First-principles data

We ran DFT (PBEsol) on tetragonal Sr2HfO4 (space group I4/mmm) (pressure: 6 GPa) and found that its volume is 14 Å3/atom.
We ran PET-OMat-S (machine-learned potential) on monoclinic Li2TaNbO6 (space group C2/m) (-1.2% axial strain in the [100] direction) and found that its volume is 13 Å3/atom.
We ran DFT (PBE) on GaSnC2 (space group R-3m) (at 7.5 GPa) and found that its volume is 12 Å3/atom.
When orthorhombic BaSrHf2O6 (space group Amm2) is calculated with RPBE (remark: doubtful), the volume is 15 Å3/atom.
Experiment gives TaC (Fm-3m) a volume of 11.04 Å³/atom (diffraction). We ran DFT (PBEsol) on hexagonal TaC (tantalum carbide) (space group P6_3/mmc) and found that its volume is 12 Å3/atom.
We ran PET-OMAD-S (machine-learned potential) on tetragonal Ti2WN3 (space group I4/mmm) and found that its volume is 10 Å3/atom.
We ran PET-OMat-S (machine-learned potential) on monoclinic Cd2SSe (space group C2/m) (+0.75% (100) biaxial strain) and found that its volume is 23 Å3/atom.
We ran vdW-DF2 on In2GaAl2Sb5 (space group Cm) (-3% biaxial strain in the (001) plane) and found that its volume is 35 Å3/atom.
We ran CHGNet 0.3.0 (machine-learned potential) on cubic BaTaO3 (space group Pm-3m) and found that its volume is 14 Å3/atom.
When trigonal TaWMoAs3 (space group P3m1) is calculated with DFT (PBEsol), the volume is 16 Å3/atom.
When unstrained Fe (Im-3m) is measured, the volume is 11.84 Å³/atom (diffraction). We ran DFT (PBE) on bcc iron (+2% (001) biaxial strain) and found that its volume is 12 Å3/atom.
We ran r²SCAN+D3(BJ) on trigonal Lu2Bi2AsCl (space group P3m1) (pressure: 2 GPa) and found that its volume is 27 Å3/atom.